Computed values

SrZrSi2O7 (C2) by PBEsol => atomic volume 12.9 Å³ per atom [measured: SrZrSi2O7 (P21/c): volume = 13.28 Å³/atom (295 K, diffraction)]
Na2AuBi (Cmcm) by PBEsol => formation enthalpy -0.34 eV/atom
HfPtNi2 (P4/mmm) by LDA => N(E) within ~0.2 eV of E_F 0.287 states/eV per atom, mean Fermi speed 2.462 10⁵ m/s
scandium niobate (C2/c) by vdW-DF2 => m_e* 1.53 m0
BeZn3S4 (P-43m) by r2SCAN => atomic volume 18.2 Å³ per atom
VZrPtS6 (P3m1) by HSE06+D3(BJ) => computed bandgap 0.00 eV
CdGaAlSSe3 (P1), -2% isotropic strain within the (001) plane by PBEsol (remark: without LO-TO splitting) => ω_max(Γ) 418 cm⁻¹
zinc metastannate (Amm2) by MACE-MPA-0+D3(BJ) (machine-learned potential) => formation enthalpy -1.48 eV/atom
AcGaF6 (R-3m), at 12 GPa by HSE06 => volumetric strain -8.718 %
La3YO (Pm-3m), at 1 GPa by AM05 => frequency of the lowest Γ-point optical mode (negative values denote imaginary frequencies) 92.26 cm⁻¹
SnSi2Ge2 (Cm), under 1 GPa pressure by r2SCAN => distance from silicon to the furthest atom in its first coordination sphere 2.589 Å, volumetric strain -1.331 %
TaAl (I41/amd) by mBEEF => formation enthalpy -0.19 eV/atom [measured: TaAl (phase not stated): formation enthalpy = -19.2 kcal/mol, or -0.416 eV/atom (298 K)]